According to PBE, PbCdSe₂ in No. 156 has a unit-cell parameter a of 4.410 Å, a c lattice constant of 8.201 Å, a density of 5.740 g cm⁻³ and a mean nearest-neighbour distance of 2.751 Å.

According to HSE03, vacancy-ordered double perovskite Cs₂WCl₆ has a calculated electronic band gap of 0.00 eV.

According to PBE, TiS in No. 166 has a density of states within about 0.2 eV of the Fermi energy of 0.821 states/eV per atom.

At the r2SCAN level, Li₅NCl₂ in No. 166 (-1.5% [11̄00] uniaxial strain) shows a mean transverse normal strain of 0.301 %.

According to PBEsol, Sb₂B₃N₅ in No. 160 (+2% strain along [0001], no Poisson relaxation) has a mean nearest-neighbour distance of 1.727 Å, a shortest B nearest-neighbour distance of 1.507 Å and a longest B bond length in the first coordination shell of 1.716 Å.

According to PBEsol, rhombohedral Sb ((0001)-plane biaxial strain: +2.25%) (remark: doubtful) has a density of states within about 0.2 eV of the Fermi energy of 0.090 states/eV per atom.

At the PBEsol level, TaNbSe₅ in No. 25 (remark: doubtful: it relaxed to a cell whose proportions differ from the given one's by over 8%) shows an atomic volume of 30.9 Å3/atom.

According to HSE06@PBE, SrAl₂HfO₆ in No. 123 (at the lattice parameters of BaAl₂HfO₆) has a calculated electronic band gap of 3.87 eV.

According to PBE, VPt₃ in No. 221 has a density of states within about 0.2 eV of the Fermi energy of 1.063 states/eV per atom, an avg. Fermi velocity vF of 2.666 10⁵ m/s, a spin polarization near the Fermi level of 72.44 % and a largest atomic spin magnetic moment of 1.410 μ_B. In experiments on VPt3 (phase not stated), the ordered moment is 1 μB (for V, 1.7 K, atomically ordered).

According to PBE, Ti₃Se₂O₄ in No. 5 ((001)-plane biaxial strain: -3%) has a longest Se bond length in the first coordination shell of 2.412 Å and a lattice strain perpendicular to the (001) planes of 2.889 %.

At the PET-OMat-S (machine-learned potential) level, BiTiO3 in Pm-3m shows a longitudinal sound velocity vl (polycrystalline) of 5.618 km s⁻¹, a transverse sound velocity vt of the polycrystalline aggregate of 2.667 km s⁻¹ and a Debye temperature derived from elastic moduli of 385.2 K.

At the PBE+D3(BJ) level, MoReS₃Se in No. 156 shows an enthalpy of formation of -0.61 eV/atom.

According to LDA, SnGeSiS₆ in No. 9 (under 1 GPa pressure) (remark: doubtful) has a direction-averaged hole mass mh (harmonic mean) of 0.847 mₑ.

At the SevenNet-l3i5 (machine-learned potential) level, Hf2Zr3TaN6 in P3m1 (-4.5% biaxial strain in the (0001) plane) shows an E_strained − E_unstrained of 83.88 meV/atom and a mean in-plane normal stress in the tension-positive convention of -27.40 GPa.

According to LDA, Zn₂SnGeO₆ in No. 146 ((0001)-plane biaxial strain: +1.5%) has an electron effective mass m* of 0.20 mₑ.

At the PET-OMat-S (machine-learned potential) level, alpha-quartz SiO2 in P3121 (-0.5% biaxial strain in the (0001) plane) shows a minimum optical phonon frequency ω_min at the Γ point (imaginary modes negative) of 121.0 1/cm.

According to PBE, In₂GaAlS₆ in No. 187 has a density of 4.012 g cm⁻³, a mean nearest-neighbour distance of 2.461 Å, a unit-cell parameter a of 4.000 Å, a c lattice constant of 15.50 Å and an average distance from the S site to its first coordination shell of 2.498 Å.

According to r2SCAN, ordered Hf₁.₅Ti₁.₅N₂ in No. 155 has an enthalpy of formation of -1.60 eV/atom.

According to PBE, Sn₂CSiO₈ in No. 65 has an atomic volume of 11.8 Å3/atom.

According to r2SCAN, ThO₂ in No. 225 has an electron effective mass m* of 1.57 mₑ.

At the RPBE level, ScAgZr2O6 in I-42m shows a calculated electronic band gap of 2.06 eV.

At the rev-vdW-DF2 level, HfZr₂VO₈ in No. 156 shows an enthalpy of formation of -3.10 eV/atom.

At the PET-OMat-S (machine-learned potential) level, EuAl₂Si₂ in No. 164 (+1% [0001] uniaxial strain) shows an atomic volume of 21.6 Å3/atom. Experimentally, unstrained EuAl2Si2 (P-3m1) has a volume of 21.98 Å³/atom (293 K, diffraction).

According to r2SCAN, Hf₂NbTi₃C₆ in No. 12 ((001)-plane biaxial strain: -1.2%) has a unit-cell parameter a of 16.21 Å, a b-axis length of 3.123 Å, a c lattice constant of 5.472 Å, a density of 8.436 g cm⁻³, a mean nearest-neighbour distance of 2.192 Å and a shortest Ti nearest-neighbour distance of 2.167 Å.